Computed values

r2SCAN+D3(BJ) predicts that triclinic C9H7N5 (P-1) (at p = 3 GPa) (remark: doubtful: the cell isn't fully relaxed) has a V/N of 8.6 Å³ per atom. Experimentally, C9H7N5 (P-1) at ambient pressure has a volume of 10.68 Å³/atom (293 K, diffraction).
rev-vdW-DF2 predicts that monoclinic SnPtS2Te2 (P2/m) (keeping the TiPtS2Te2 lattice) has a DOS near EF (about ±0.2 eV) of 0.346 states/eV per atom.
TASK gives hexagonal Ru3Ge (P63/mmc) a DOS near EF (about ±0.2 eV) of 1.384 states/eV per atom.
HSE12 gives hexagonal aluminum diboride (P6/mmm) a DOS near EF (about ±0.2 eV) of 0.101 states/eV per atom.
r2SCAN meta-GGA gives monoclinic Ba2Bi2O5 (P21/c) (at p = 1.5 GPa) a V/N of 18.3 Å³ per atom.
HSE06 hybrid DFT gives rhombohedral Co4Fe (R-3m) a total magnetic moment per atom of 2.08 Bohr magnetons per atom. When Fe0.2Co0.8 (alloy) is measured, the saturation moment per atom is 1.95 μB.
mBEEF predicts that rhombohedral ordered In0.8Al0.2P0.8Sb0.2 (R3m) (remark: doubtful: the cell isn't fully relaxed) has a V/N of 26.3 Å³ per atom.
r2SCAN meta-GGA predicts that Nb2Si3C5 (I-4m2) (-3.6% biaxial strain in the (001) plane) has a lattice strain perpendicular to the (001) planes of 3.003 %.
TM predicts that tetragonal RuPt2Ni2Co5 (P4mm) has a total magnetic moment per atom of 1.19 Bohr magnetons per atom.
PBEsol+DMFT gives ε-niobium nitride (at p = 6 GPa) a calculated bandgap of 0.00 eV. In experiments on NbN (δ, cubic, Fm-3m) at ambient pressure, the band gap is 0 eV (a metal, no gap).
MACE-MPA-0 (machine-learned potential) predicts that tetragonal ZrPdAg (I4mm) (remark: without LO-TO splitting) has a highest optical phonon frequency at Γ of 178 cm^-1.
HSE06 hybrid DFT gives cubic Y2Pt6B (Fm-3m) (keeping the Sc2Pt6B lattice) a DOS near EF (about ±0.2 eV) of 0.600 states/eV per atom, an elastic stiffness coefficient c11 of 254.7 GPa, an elastic stiffness coefficient c12 of 269.6 GPa and an elastic stiffness coefficient c44 of -136.3 GPa.
mBEEF predicts that monoclinic ordered Mo0.75W0.25Se2 (Cm) has a calculated bandgap of 1.24 eV.
MACE-MPA-0 (machine-learned potential) predicts that tetragonal Co3CuAl4 (P4/mmm) has a V/N of 11.9 Å³ per atom.
GGA-PBEsol gives cubic BaVO3 (remark: doubtful) a largest local spin magnetic moment μ_spin of 0.281 μB.
N12 predicts that NiAs-type BeTe (P63/mmc) (at 10 GPa) has a DOS near EF (about ±0.2 eV) of 0.163 states/eV per atom and an average band velocity magnitude at EF of 6.575 10⁵ m/s.
GGA-PBEsol predicts that tetragonal YSb2O4Cl (P4/mmm) has a Hill shear modulus of 47.04 GPa, an isotropic Young's modulus in the Voigt–Reuss–Hill (VRH) scheme of 119.5 GPa, an elastic stiffness coefficient c11 of 196.3 GPa, an elastic stiffness coefficient c12 of 107.1 GPa and an elastic stiffness coefficient c13 of 35.60 GPa.
Stillinger-Weber (force field) gives Hg5ZnS3Se3 (P3m1) a lowest optical phonon frequency at Γ (imaginary shown as negative) of 25.64 cm^-1.
r2SCAN meta-GGA gives monoclinic Ag2MgSnSTe3 (Cc) an average of the 4 shortest interatomic distances from the Mg site of 2.728 Å.
GW (G₀W₀@PBEsol) gives monoclinic C8H8N2Se2 (C2/c) (at p = 3 GPa) a calculated bandgap of 1.85 eV.
GGA-PBEsol gives tetragonal V2FeNi3 (P4/mmm) (keeping the Mn2FeNi3 lattice) a DOS near EF (about ±0.2 eV) of 0.830 states/eV per atom, an electron spin polarization in an energy window around EF of 1.85 %, a largest local spin magnetic moment μ_spin of 2.271 μB, a magneto-crystalline anisotropy energy per atom (positive values indicate an easy axis) of 0.027 meV per atom, a magnetocrystalline anisotropy energy density (positive for an easy axis) of 0.403 MJ/m³ and an orbital part of the moment on the most strongly magnetic element of 0.047 μB.
GGA-PBEsol gives WCd6 (Fm-3m) a DOS near EF (about ±0.2 eV) of 0.603 states/eV per atom, a Hill shear modulus of 39.98 GPa, an isotropic Young's modulus in the Voigt–Reuss–Hill (VRH) scheme of 104.5 GPa, an elastic stiffness coefficient c11 of 122.5 GPa, an elastic stiffness coefficient c12 of 74.01 GPa and an elastic stiffness coefficient c44 of 55.94 GPa.
HSE06 hybrid DFT gives orthorhombic CaPbSn2Te4 (Imma) (Imma-ordered, unlike-pair fraction 62%) a calculated bandgap of 0.55 eV.
r2SCAN meta-GGA gives tetragonal lead molybdate (I41/a) (at p = 16 GPa) a V/N of 12.8 Å³ per atom. Measurements on PbMoO4 (I41/a) at ambient pressure find a volume of 14.90 Å³/atom (diffraction).